| Compound | Symmetry | Case | Theory | Remark | Atomic volume [Å3/atom] | experiment |
|---|---|---|---|---|---|---|
| B1 Cu1 Hg2 S4 | I-4 | - | PET-OMat-S (machine-learned potential) | - | 19.7 | - |
| K2TiCl6 | P-3m1 | - | PET-OMat-S (machine-learned potential) | - | 28.5 | K2TiCl6 (Fm-3m): volume = 26.08 Å³/atom (diffraction) |
| Au1 H2 Rb1 | R-3m | - | PET-MAD-S 1.6 (machine-learned potential) | doubtful: it relaxed to a cell whose proportions differ from the given one's by over 8% | 23.9 | - |
| Hf2 P1 Te2 | C2/m | - | HSE06+D3(BJ) | - | 22.9 | - |
| Mo2Si3C5 | R3m | -1.5% uniaxial strain along [0001] | r²SCAN | - | 11.3 | - |
| Bi1 I1 Pb2 | R-3m | - | PET-OMAD-S (machine-learned potential) | - | 35.7 | - |
| CsRb3Ni2O4 | Amm2 | - | HSE | - | 24.2 | - |
| Ta3NbPd4 | I4/mmm | - | GGA-PBEsol | - | 15.8 | - |
| CaAlYZn | P4mm | - | PET-OMat-S (machine-learned potential) | - | 24.3 | - |
| SrAgCuGe2 | I-4m2 | - | HSE | - | 20.3 | - |
| ordered PbSe0.5Te0.5 | R3m | - | SG4 | - | 39.8 | - |
| Ga1 In2 Se2 Te1 | P3m1 | - | PET-OMAD-S+D3(BJ) (machine-learned potential) | - | 27.5 | - |